Calculated properties

We ran r2SCAN+rVV10 on MgPtTe2Br2 in P3m1 and found that its formation energy from the elements is -1.04 eV/atom.
When Rb2RhH5 in No. 42 is calculated with r²SCAN, the cell volume per atom is 20.2 A^3/atom.
When TlAgHgO2 in No. 15 is calculated with r2SCAN+rVV10, the modulus of rigidity (G) is 12 GPa and the elastic modulus (E) is 32 GPa.
When SiP2O7 in R-3 is calculated with HSE, the calculated smallest direct gap is 8.71 eV.
When C3H7O3Br in No. 1 is calculated with r2SCAN+D4, the net magnetic moment μ is 0.00 μB per atom.
We ran r²SCAN on NaLaZn2Ge2 in No. 164 and found that its net magnetic moment μ is 0.00 μB per atom.
We ran r2SCAN+D4 on TiSbI3Cl4 in No. 148 and found that its volumetric mass density is 3.45 g/cm³ and its decomposition energy (negative if stable) is 15 meV/atom.
When ordered CoI0.5Br2.5 in No. 43 is calculated with r2SCAN+rVV10, the net magnetic moment μ is 0.00 μB per atom.
We ran r2SCAN+rVV10 on Mg2SbI in No. 164 and found that its net magnetic moment μ is 0.00 μB per atom.
When MgBeI4 in No. 112 is calculated with HSE, the calculated smallest direct gap is 4.61 eV.
We ran r²SCAN on Dy2CuO4 in No. 139 and found that its volumetric mass density is 8.77 g/cm³ and its decomposition energy (negative if stable) is 20 meV/atom.
We ran HSE on ordered MoTe1.5Se0.5 in No. 160 and found that its calculated smallest direct gap is 1.41 eV.
We ran GGA-PBEsol on KCoO2 in No. 122 and found that its max. atomic moment is 1.89 μ_B, its spontaneous magnetization is 0.00 T, its unsigned degree of spin polarisation at E_F is 0.0 % and its energy gain of the FM state over the most stable alternative spin configuration is -204 meV per magnetic atom.
We ran r2SCAN+rVV10 on NpPd2Te in No. 225 and found that its volumetric mass density is 11.73 g/cm³, its decomposition energy (negative if stable) is 220 meV/atom, its atomisation energy per atom is 4.69 eV/atom and its D(E_F) is 0.44 per eV per atom.
When NbMnSi in No. 62 is calculated with r²SCAN, the volumetric mass density is 6.90 g/cm³, the decomposition energy (negative if stable) is -82 meV/atom, the atomisation energy per atom is 5.39 eV/atom and the D(E_F) is 0.30 per eV per atom.
When TaRu in No. 123 is calculated with GGA-PBE, the cell volume per atom is 16.0 A^3/atom. In the lab, TaRu (P4/mmm) shows a volume of 15.96 Å³/atom (diffraction).